DFT-HSE06 predicts that MgV₄GaC₂ [P6̄m2] has a calculated bandgap energy of 0.00 eV.

WC predicts that Mn₃Ga [Pm3̄m] has an electronic DOS in a window of about ±0.4 eV centered on the Fermi energy of 1.341 states/eV per atom, a spin polarisation near the Fermi level of 45.79 % and a maximum local spin moment of 1.409 μB. As measured, Mn3Ga (I4/mmm) has an ordered moment of 2 μB (powder, for Mn, neutron diffraction).